Computed values

brookite TiO2 (Pbca), -1.5% uniaxial strain along [010]
functional: GGA-PBE
mh* (harmonic average over directions): 1.575 m_0
elastic strain energy: 1.452 meV atom⁻¹
uniaxial tensile stress (negative in compression): -2.608 GPa
lab value: unstrained TiO2 (anatase, I41/amd): hole mass = 0.8 m_e

AuAlAsCl (R3m)
functional: SCAN
calculated smallest direct gap: 1.198 eV

Hf3Al3C5 (P63/mmc), -0.5% biaxial strain in the (0001) plane
functional: PET-OMAD-S (machine-learned potential)
elastic strain energy: 0.879 meV atom⁻¹
average in-plane stress (tensile positive): -2.411 GPa

hcp La
functional: PET-OMat-S (machine-learned potential)
atomic volume: 38 A^3/atom
lab value: La (Fm-3m): volume = 37.13 Å³/atom (diffraction)